First-principles data

At the GW (G₀W₀@PBE) level, Ruddlesden-Popper HfO4Sr2 in I4/mmm, #139 shows a computed band gap of 5.43 eV.
At the GFN1-xTB (tight binding) level, SnGe5 in P3m1 (at 6 GPa) shows a volume of 23.7 Å³ per atom.
According to MACE-MPA-0 (machine-learned potential), O6RuSnSr2 in I4/m, #87 (uniaxial strain ε = +1.5% along [110]) has an energy relative to the unstrained cell of 1.509 meV/atom and a uniaxial stress, positive in tension of 2.398 GPa.
At the MACE-MPA-0 (machine-learned potential) level, AsNa3 in P6_3/mmc, #194 (same cell size and shape as Na3Sb) (remark: without LO-TO splitting) shows a highest zone-center phonon frequency of 162 cm⁻¹.
According to SevenNet-0 (machine-learned potential), Bi2FeI2Os in P2/m, #10 (-1.5% (100) biaxial strain) has a volume of 26.2 Å³ per atom.
According to MACE-MPA-0 (machine-learned potential), Na2Zn in I4/mcm, #140 (remark: doubtful: it relaxed to a cell whose proportions differ from the given one's by over 8%) has a formation energy of 0.01 eV per atom.
At the DFT (LDA) level, NiS in P4/nmm, #129 shows a computed band gap of 0.00 eV. Experimentally, NiS (hexagonal NiAs-type, low-temperature phase, P63/mmc) has a band gap of 0.15 eV (single crystal, optical reflectivity).
According to MACE-MPA-0+D3(BJ) (machine-learned potential), Ba2O9PbTi3 in P-3m1, #164 has a shear modulus (Hill average) of 103.8 GPa, a Young's modulus (Hill average) of 261.1 GPa, an elastic constant C11 of 326.0 GPa, an elastic constant C12 of 111.1 GPa, an elastic constant C13 of 101.7 GPa and an elastic constant C33 of 334.8 GPa.
According to r²SCAN+rVV10, BP in P6_3/mmc, #194 has a volume of 16.1 Å³ per atom. Experiment gives BP (F-43m) a volume of 11.77 Å³/atom (diffraction).
According to DFT (LDA), AlCdInO4 in R3m, #160 (+0.75% (0001) biaxial strain) has a volume of 12.1 Å³ per atom.
According to AM05, Be2S3Se2Zn3 in R3m, #160 has a computed smallest direct gap of 2.287 eV.
According to DFT-PBE, B2C2MnPd3 in P-6m2, #187 (remark: doubtful: it includes the strain energy of another functional's geometry) has a formation energy of 0.50 eV per atom.
At the DFT-r2SCAN level, AgInSTe in I2_12_12_1, #24 shows a computed band gap of 0.62 eV.
According to TPSS, CaO6PbSn2 in P4/mmm, #123 (remark: doubtful: it includes the strain energy of another functional's geometry) has a formation energy of -1.86 eV per atom.
At the DFT-PBEsol level, CoHf2NiSi2 in R3m, #160 (uniaxial strain ε = +0.5% along [0001]) shows a net magnetic moment of 0.11 μB per atom.
At the DFT-r2SCAN level, ScCu2InO4 in C2/m (-0.75% uniaxial strain along [001]) shows a lattice constant a of 11.68 Å, a lattice constant b of 3.273 Å, a lattice constant c of 5.636 Å, a density of 5.484 g/cm³, a mean distance to the nearest neighbour of 1.912 Å and a shortest distance from In to its first shell of neighbours of 2.176 Å.
According to PET-MAD-S 1.6 (machine-learned potential), Ge3Si7Sn2 in Cm, #8 (uniaxial [001] strain of +3%, laterally clamped) has an energy relative to the unstrained cell of 9.729 meV/atom and a uniaxial stress, positive in tension of 4.370 GPa.
According to DFT-r2SCAN, AuClInSb in R3m, #160 (external pressure of 1.5 GPa) has a volume of 26.0 Å³ per atom.
According to DFT-PBEsol, Cd2SSe in P3m1 (-1% biaxial strain in the (0001) plane) has a volume of 26.2 Å³ per atom.
According to DFT-PBEsol, CuPt-ordered InGaSb2 in R3m (-1.5% biaxial strain in the (0001) plane) (remark: without LO-TO splitting) has a highest zone-center phonon frequency of 208 cm⁻¹.
According to DFT-PBE, a free-standing 2D crystal of HfSSe has an ionization potential of 6.52 eV.
At the LDA (VWN) level, MnNi2Pt in Cmmm, #65 (remark: not the ground state) shows a net magnetic moment of 1.19 μB per atom.
At the rev-vdW-DF2 level, GeS4Sn in P-3m1, #164 (+2.25% [11-20]/[0001] shear strain) shows a mean distance to the nearest neighbour of 2.511 Å, a shortest distance from S to its first shell of neighbours of 2.465 Å and a longest distance from S to its first shell of neighbours of 2.565 Å.
According to DFT (LDA), S4WZr in P-6m2, #187 (remark: doubtful) has a density of states within about 0.2 eV of the Fermi level of 0.206 states/eV per atom.